Sb2O3 [C2/m] was studied in HSE06 hybrid DFT, where its calculated minimum direct energy gap equals 4.01 eV, its calculated band gap in the presence of spin-orbit coupling equals 3.86 eV and its calculated smallest direct gap including spin–orbit coupling (SOC) equals 3.98 eV. Measurements on Sb2O3 (Pccn) find an optical gap of 3.32 eV (taking the transition as direct, at an unstated temperature, by diffuse reflectance, on a powder). Measurements on Sb2O3 (senarmontite, Fd-3m) find a band gap of 4.2 eV. K4Cd2SnGe [Amm2, No. 38] was studied in HSE06 hybrid DFT, where its calculated minimum direct energy gap equals 0.66 eV, its calculated band gap in the presence of spin-orbit coupling equals 0.34 eV and its calculated smallest direct gap including spin–orbit coupling (SOC) equals 0.66 eV. MnSnOCl2 [Cmcm, No. 63] was studied in r2SCAN+U+rVV10, where its calculated minimum direct energy gap equals 3.31 eV and its calculated band gap in the presence of spin-orbit coupling equals 3.04 eV. tungsten trioxide [Pbcm, No. 57] was studied in GW (G₀W₀@r2SCAN), where its calculated minimum direct energy gap equals 2.84 eV, its quasiparticle renormalization factor Z at the VBM equals 0.73, its QP weight at the CBM equals 0.79, its calculated band gap in the presence of spin-orbit coupling equals 2.73 eV and its calculated smallest direct gap including spin–orbit coupling (SOC) equals 2.75 eV. In experiments on WO3 (P21/c), the smallest direct gap is 3.5 eV (direct optical gap, photoelectrochemical). In experiments on WO3 (monoclinic I (γ-WO3), P21/c), the band gap is 2.71 eV (powder, quasi-cubic crystals, mixed {002}, {200}, {020} facets). CsNpO2(CO3) [P63/mmc] was studied in HSE06 hybrid DFT, where its calculated minimum direct energy gap equals 4.12 eV. Within HSE06 hybrid DFT, gadolinium tantalate [Cmc2_1, No. 36] is found to have a calculated minimum direct energy gap of 5.34 eV and a calculated band gap in the presence of spin-orbit coupling of 5.04 eV. Within HSE06 hybrid DFT, C4H11NO2S [Pmn21] is found to have a calculated minimum direct energy gap of 7.96 eV and a calculated band gap in the presence of spin-orbit coupling of 7.70 eV. Cs4Hg3Cl10 [I4/mmm] was studied in HSE06 hybrid DFT, where its calculated minimum direct energy gap equals 2.51 eV, its calculated band gap in the presence of spin-orbit coupling equals 1.00 eV and its calculated smallest direct gap including spin–orbit coupling (SOC) equals 2.44 eV. C16H20O3 [P-1, No. 2] was studied in HSE06 hybrid DFT, where its calculated minimum direct energy gap equals 2.96 eV and its calculated band gap in the presence of spin-orbit coupling equals 2.86 eV. CdIn2SiAs4 [I-42m, No. 121] was studied in HSE06 hybrid DFT, where its calculated minimum direct energy gap equals 0.98 eV and its calculated band gap in the presence of spin-orbit coupling equals 0.90 eV. Within HSE06 hybrid DFT, C14H10O2N4 [P-1, No. 2] is found to have a calculated minimum direct energy gap of 4.12 eV and a calculated band gap in the presence of spin-orbit coupling of 3.98 eV. Within HSE06 hybrid DFT, SrFe2OSe2 [Pmmn, No. 59] is found to have a calculated minimum direct energy gap of 2.58 eV. Within r2SCAN meta-GGA, CsCuTc2O8 [P-3, No. 147] is found to have a calculated minimum direct energy gap of 1.15 eV. LaCrTaO6 [P-31c, No. 163] was studied in HSE06 hybrid DFT, where its calculated minimum direct energy gap equals 2.45 eV and its calculated band gap in the presence of spin-orbit coupling equals 2.25 eV. BaMo(BO3)2 [P-1, No. 2] was studied in HSE06 hybrid DFT, where its calculated minimum direct energy gap equals 1.95 eV. Within HSE06 hybrid DFT, Tl2(OH)Br [P2_1/m, No. 11] is found to have a calculated minimum direct energy gap of 2.71 eV, a calculated band gap in the presence of spin-orbit coupling of 2.22 eV and a calculated smallest direct gap including spin–orbit coupling (SOC) of 2.57 eV. Within HSE06 hybrid DFT, Ag3VSe4 [P-43m, No. 215] is found to have a calculated minimum direct energy gap of 1.81 eV and a calculated band gap in the presence of spin-orbit coupling of 1.55 eV. Within HSE06 hybrid DFT, HfHCl3 [Ima2, No. 46] is found to have a calculated minimum direct energy gap of 5.20 eV, a calculated band gap in the presence of spin-orbit coupling of 4.90 eV and a calculated smallest direct gap including spin–orbit coupling (SOC) of 5.17 eV. Within HSE06 hybrid DFT, CsNiRhBr6 [P312, No. 149] is found to have a calculated minimum direct energy gap of 3.13 eV. Ba3Tc2O7 [I4/mmm, No. 139] was studied in HSE06 hybrid DFT, where its calculated minimum direct energy gap equals 2.87 eV. Within HSE06 hybrid DFT, YIrO4 [P2_1/c, No. 14] is found to have a calculated minimum direct energy gap of 1.28 eV. strontium sulfide [Pm-3m, No. 221] was studied in HSE06 hybrid DFT, where its calculated minimum direct energy gap equals 2.85 eV and its calculated band gap in the presence of spin-orbit coupling equals 2.74 eV. Experimentally, SrS (NaCl type, Fm-3m) has a smallest direct gap of 4.83 eV (single crystal, 2 K, direct gap at X point). Experimentally, SrS (face-centred cubic, Fm-3m) has a band gap of 4.3 eV. Cs3K2NpF9 [P-3m1] was studied in HSE06 hybrid DFT, where its calculated minimum direct energy gap equals 4.19 eV. K3CeHo2S6 [C2/m] was studied in HSE06 hybrid DFT (remark: 4f levels left out), where its calculated minimum direct energy gap equals 2.94 eV.